Computed values

Q: What does LDA give for Al_Sn in HfSnTe4 in P3m1, no. 156 (1-in-4 replacement)?
A: The density of states within about 0.4 eV of the Fermi level is 0.408 states/eV per atom.

Task: estimate the MACE-MPA-0 (machine-learned potential) result for Au substituting for Pt (site 1 of 4) in Ti2Pt9Ge in P4/mmm (1 in 18).
Answer: substitution energy 0.66 eV

Q: What does r2SCAN give for VIrRhCo in P2/m, no. 10?
A: The volume is 12.7 Å³/atom.

Q: What does r2SCAN+SOC give for AgInSn3 in C2/m, no. 12 (remark: doubtful: it includes the strain energy of another functional's geometry)?
A: The energy of formation is 0.15 eV/atom.

Task: estimate the rVV10 result for ZrTi3Se8 in R-3m, no. 166.
Answer: calculated band gap 0.00 eV

Task: estimate the HSE06 result for Cr2TiO4 in C2/c, no. 15.
Answer: lattice constant a 8.021 Å, lattice constant b 8.051 Å and lattice constant c 11.16 Å

Task: estimate the r2SCAN result for La3Pt4Ge2(010) surface in C2/m, no. 12 (film thickness 6.5 Å).
Answer: work function 3.61 eV

Q: What does N12 give for Ti9AlGa5 in Cm?
A: The density of states within about 0.4 eV of the Fermi level is 1.001 states/eV per atom and the largest spin moment on one atom is 0.005 μB.

Task: estimate the r2SCAN+rVV10 result for a two-dimensional (2D) nanosheet of Mg2Ga2S5 in P-3m1, no. 164 (layer count 2).
Answer: mean electron mass 0.20 m_e

Task: estimate the r2SCAN result for VMoN in P4/nmm.
Answer: calculated band gap 0.00 eV

Q: What does r2SCAN give for YScAs(100) surface in P4/nmm, no. 129 (film thickness 8.1 Å)?
A: The calculated band gap is 0.00 eV.

Task: estimate the BEEF-vdW result for ZrNbIr10 in C2/m, no. 12.
Answer: volume 15.3 Å³/atom

Task: estimate the r2SCAN+SOC result for TiNb2Ru3 in P-3m1, no. 164.
Answer: density of states within about 0.2 eV of the Fermi level 1.248 states/eV per atom

Q: What does r2SCAN give for Au_Rh (site 1 of 3) in La2Rh5B4 in Fmmm, no. 69 (1-in-15 replacement)?
A: The lattice constant a is 5.535 Å, the lattice constant b is 10.18 Å, the lattice constant c is 11.29 Å, the mean distance from the doped site to its 4 nearest neighbours is 2.265 Å and the change in volume per atom is 1.319 %.

Task: estimate the PBEsol result for a neutral Al-on-Au antisite (8-fold site) in YAu2Al4Si in P4/nmm (32-atom cell).
Answer: density of states within about 0.4 eV of the Fermi level 0.283 states/eV per atom

Task: estimate the r2SCAN result for Te_Cu (site 2 of 2) in enargite Cu3AsS4 (1-in-12 replacement).
Answer: density of states within about 0.4 eV of the Fermi level 0.267 states/eV per atom

Task: estimate the r2SCAN result for the (10-10) surface of La3BiSe2 in P-3m1 (11.4 Å film).
Answer: work function 2.93 eV

Task: estimate the r2SCAN+SOC result for Zr2Nb2CN in P4mm, no. 99.
Answer: density of states within about 0.4 eV of the Fermi level 0.637 states/eV per atom

Q: What does PBEsol give for Cd3BeS2Te2 in Pm, no. 6?
A: The volume is 26.2 Å³/atom.

Task: estimate the HSE06 result for N_i^{×} in PdAl5 in I4/mcm, no. 140 (Al-rich environment, 48 atoms per supercell) (remark: doubtful: it includes the strain energy of another functional's geometry).
Answer: defect formation energy -1.42 eV

Q: What does HSE03 give for Sc_Hf in HfZr3Bi4 in Pmmn, no. 59 (1-in-4 replacement)?
A: The density of states within about 0.4 eV of the Fermi level is 0.505 states/eV per atom.

Q: What does LDA (VWN) give for Y3Ru2Ni(101) surface in P4/mmm, no. 123 (film thickness 9.6 Å)?
A: The density of states within about 0.2 eV of the Fermi level is 0.731 states/eV per atom.

Q: What does LDA give for Te_P in Y4AsPSe2 in P2/m, no. 10 (1-in-4 replacement)?
A: The density of states within about 0.4 eV of the Fermi level is 0.343 states/eV per atom.

Task: estimate the r2SCAN result for BiGaSe3(001) surface in P21/m, no. 11 (film thickness 20.0 Å).
Answer: electron affinity 3.78 eV

Q: What does r2SCAN give for Li2BaMg2Si2(10-10) surface in R-3m, no. 166 (film thickness 3.9 Å)?
A: The work function is 2.46 eV.

Q: What does PET-OMAD-S (machine-learned potential) give for Bi_Se (site 3 of 4) in tantalum diselenide in P-6m2, no. 187 (1-in-24 replacement) (remark: doubtful: it includes the strain energy of another functional's geometry)?
A: The substitution energy is 1.95 eV.

Task: estimate the B3LYP result for Te_S (site 1 of 3) in Ag2CdSiS4 in Pmn21, no. 31 (doped with 12.5% tellurium).
Answer: calculated widest gap near the Fermi level 1.714 eV and calculated gap between filled and empty levels 1.714 eV
In the lab, undoped Ag2CdSiS4 (Pmn21) shows a band gap of 2.56 eV (powder, diffuse reflectance).

Q: What does LDA give for Cl_F (site 2 of 6) in BaRh2F12 in P-1, no. 2 (1-in-24 replacement)?
A: The net spin moment of the cell is 8 μB and the largest spin moment on one atom is 1.074 μB.

Q: What does PBEsol give for Fe4Pd4Ni5(100) surface in I4/m, no. 87 (film thickness 14.0 Å)?
A: The surface energy is 2.27 J/m2.

Q: What does PBEsol give for a (100)-oriented film of ScPd5Ag2 (~8 Å thick ({110} of the parent tetragonal lattice), outermost Ag replaced by Au)?
A: The mean distance to the nearest neighbour is 2.721 Å, the height between the outermost atoms is 6.014 Å and the distance from a replaced site to the nearest atom of the rest of the film is 2.793 Å.

Q: What does PBEsol give for CaCuIn4 in P21/m, no. 11?
A: The lattice constant a is 4.428 Å, the lattice constant b is 7.350 Å and the lattice constant c is 8.605 Å.

Task: estimate the PBEsol result for Pd2CoCuO4 in P2/m.
Answer: net moment 0.13 μB/atom